Calculated properties

- PdPtGe [P63mc]: r2SCAN meta-GGA intrinsic resistivity at 300 K 7 μΩ cm
- In4NP2As [No. 115]: PET-OMat-S (machine-learned potential) (remark: without LO-TO splitting) highest Γ-point phonon frequency 384 1/cm
- Mo6RuCu [Pm-3]: MACE-MPA-0 (machine-learned potential) average volume per atom 15 A^3/atom
- TiCu4Al [F-43m]: DFT (PBEsol) softest optical mode frequency at q = 0 (negative if unstable) 66.10 1/cm, electron-phonon mass enhancement parameter λ 0.423, electron mean free path at room temperature 3.209 nm
- 4H-SiC [P63mc], +3% shear strain between [0001] and [1-100]: HSE06 hybrid DFT calculated direct band gap 4.329 eV, energy difference ΔE with respect to the unstrained lattice 4.939 meV per atom, shearing stress 5.122 GPa; vs experimental value: unstrained SiC (cubic, F-43m): smallest direct gap 6.0 eV (300 K)
- Cd4SrO5 [No. 87]: r2SCAN meta-GGA softest optical mode frequency at q = 0 (negative if unstable) 109.1 1/cm, one-third of the trace of the high-frequency dielectric tensor 5.257, long-wavelength index of refraction (isotropic average) 2.293
- CaPbCdO2Cl2 [No. 8]: r2SCAN meta-GGA Cl–neighbour distance averaged over the 3 closest atoms 2.907 angstrom
- Ti3SiC [No. 221]: DFT (PBEsol) (remark: without LO-TO splitting) highest Γ-point phonon frequency 724 1/cm
- Sc3HF2Br3I3 [No. 8]: rVV10 enthalpy of formation -2.1 eV/atom
- lanthanum silver oxysulfide [No. 67]: DFT (PBEsol) average volume per atom 19 A^3/atom; vs experimental value: LaAgOS (P4/nmm): volume 18.53 Å³/atom (diffraction)
- RuPSe [No. 14], external pressure of 3 GPa: DFT (PBEsol) (remark: without LO-TO splitting) highest Γ-point phonon frequency 403 1/cm
- CsCuS [No. 63]: r2SCAN meta-GGA ε(0) 7
- Sc3MnIn2 [No. 123]: DFT (PBEsol) average volume per atom 19 A^3/atom
- Mg2CdTe3 [No. 9]: SevenNet-0 (machine-learned potential) average volume per atom 35 A^3/atom
- Heusler TiFe2Sn [Fm-3m], +3.6% shear strain between [001] and [110]: r2SCAN meta-GGA (remark: without LO-TO splitting) highest Γ-point phonon frequency 285 1/cm
- Zr2Ti2PbSb [I4mm]: DFT (PBEsol) softest optical mode frequency at q = 0 (negative if unstable) 79.18 1/cm
- PtCoNi2Si2 [No. 99]: optB88-vdW (remark: doubtful: it includes the strain energy of another functional's geometry) enthalpy of formation -0.4 eV/atom
- In3AlP3Sb [Pmm2], +3% biaxial strain in the (100) plane: HSE06 hybrid DFT a-axis lattice constant 4.153 angstrom, lattice constant b 8.630 angstrom, unit-cell edge length c 6.146 angstrom, density 4.418 g/cm^3, average nearest-neighbor distance 2.542 angstrom, smallest first-neighbour distance of indium 2.583 angstrom
- Hg2SeS [No. 65]: r2SCAN+D3(BJ)-ATM calculated energy band gap 0.0 eV
- wurtzite gallium(III) arsenide [No. 186]: PET-OMat-S (machine-learned potential) average volume per atom 24 A^3/atom; vs experimental value: GaAs (F-43m): volume 22.59 Å³/atom (diffraction)
- Rb2AgCl7 [No. 139]: TM directionally averaged hole effective mass (harmonic mean) 0.563 mₑ
- ZrTi2Si2 [P4/mbm]: DFT (PBEsol) average volume per atom 16 A^3/atom
- PbSnZn2Te4 [No. 12]: r2SCAN meta-GGA density 7.126 g/cm^3, average nearest-neighbor distance 2.967 angstrom, a-axis lattice constant 14.40 angstrom, lattice constant b 4.276 angstrom, unit-cell edge length c 7.426 angstrom, conventional unit cell angle β 99.71 degrees
- W2RuAg [Cmmm]: DFT (PBEsol) density of electronic states g(E) within roughly 0.2 eV on either side of the Fermi level 0.630 states/eV per atom, Voigt–Reuss–Hill shear modulus 120.7 GPa, E_VRH 316.9 GPa, unscreened plasma energy averaged over polarisation directions 5.918 eV, product of resistivity and electron mean free path, averaged over directions 8.977 10⁻¹⁶ Ω m², Voigt-Reuss-Hill Poisson ratio ν_VRH 0.312
- Ti3Ir2NiGa2Al [No. 38]: SOGGA11 average volume per atom 15 A^3/atom
- B5PAsSb3 [No. 160], (10-10) plane strained biaxially by +1.5%: optB86b-vdW calculated energy band gap 0.4 eV
- VIr [No. 11], in the unit cell of NbIr: DFT (PBEsol) (remark: doubtful) electron-phonon mass enhancement parameter λ 1.353, electron mean free path at room temperature 1.406 nm
- SrIr2O6 [P-31m]: vdW-DF2 (remark: doubtful: it includes the strain energy of another functional's geometry) enthalpy of formation -1.6 eV/atom
- RbKNaF3 [No. 44]: PET-MAD-S 1.6 (machine-learned potential) average volume per atom 19 A^3/atom
- MgYZr2C [P4/mmm]: PET-OMAD-S (machine-learned potential) bulk modulus 98 GPa
- Mg3SnS4 [No. 123]: DFT-LDA enthalpy of formation -1.4 eV/atom
- Ca2Pd3 [Immm]: PET-OMat-S (machine-learned potential) bulk modulus 70 GPa